Computed values

| Crystal | Symmetry | System | Functional | Result | experiment |
|---|---|---|---|---|---|
| In | Pm-3m | at 1 GPa | DFT-PBEsol | DOS within ~0.2 eV of EF 0.554 states/eV per atom; Fermi-surface average of vF 13.22 10⁵ m/s | - |
| cubic ordered Ba0.5Sr0.5CrO3 | Fm-3m, No. 225 | +1% biaxial strain in the (001) plane | PET-OMat-S (machine-learned potential) | cell volume per atom 12.2 Å³/atom | - |
| Be4Se3S | P-43m | - | PBEsol0 | calculated bandgap energy 4.06 eV | - |
| GeAs2Te4 | I-4m2 | at 2 GPa | MACE-MPA-0 (machine-learned potential) | cell volume per atom 27.2 Å³/atom | - |
| MoSnS2Se2 | - | isolated sheet | DFT-r2SCAN | average nearest-neighbor distance 2.507 Å; thickness between the outermost atoms 3.170 Å; lattice parameter along the a axis 3.515 Å; b 6.599 Å; average Mo-site bond length (6 nearest neighbors) 2.479 Å | - |
| hexagonal CoMnP | P-62m, No. 189 | started as Amm2 | DFT-PBEsol | net magnetic moment μ 0.97 μB/atom | CoMnP (Pnma): saturation moment per atom = 1.01 μB (powder, magnetization) |
| tetragonal Sr2HfNbO6 | P4/mmm, No. 123 | on the lattice of Ba2HfNbO6 | DFT-PBEsol | average nearest-neighbor distance 2.218 Å; average Sr-site bond length (12 nearest neighbors) 2.910 Å | - |
| TiTaAl6 | C2/m | +2% biaxial strain in the (001) plane | DFT-PBEsol | DOS within ~0.2 eV of EF 0.298 states/eV per atom; ΔE vs. the undeformed cell 9.377 meV per atom; direction-averaged in-plane stress σip (positive for tension) 4.793 GPa | - |